InCdF3 (space group Pm-3m) by GGA-PBEsol -> m_e* 0.56 m₀
Zn2SeSF2 (space group P1, No. 1) by AM05+U (remark: doubtful: it includes the strain energy of another functional's geometry) -> alloy formation enthalpy from the C2 parent compounds ZnSeF and ZnSF 4.763 meV atom⁻¹
intermetallic Y2AuCu (space group Amm2, No. 38) by PET-MAD-S 1.6 (machine-learned potential) -> E_form -0.61 eV/atom
strontium calcium iridium silicide SrCaIr2Si2 (space group P4mm, No. 99) by GGA-PBEsol -> softest optical mode frequency at q = 0 (negative if unstable) 113.2 cm⁻¹, phonon resistivity ρ_ph perpendicular to c at T = 300 K 41.07 uOhm cm, phonon-induced electrical resistivity in the c direction at 300 K 24.19 uOhm cm, λ_e-ph 0.448, electronic MFP λ_e (T = 300 K) 5.584 nm
NiAs-type MgTe (space group P63/mmc) by MACE-MPA-0 (machine-learned potential) -> volume per atom 26.6 Å^3/atom [observed: MgTe (P63mc): volume = 32.42 Å³/atom (diffraction)]
KRbCaZn2Se4 (space group Cm, No. 8) by SevenNet-l3i5+D3(BJ) (machine-learned potential) -> volume per atom 26.8 Å^3/atom
CuAgB2S4 (space group I-4, No. 82) by DFT-LDA -> volume per atom 14.5 Å^3/atom
SnGe3Se4 (space group P3m1, No. 156) by rVV10 (remark: doubtful: the gap is so narrow that the bands may be crossed or inverted) -> computed E_g 0.03 eV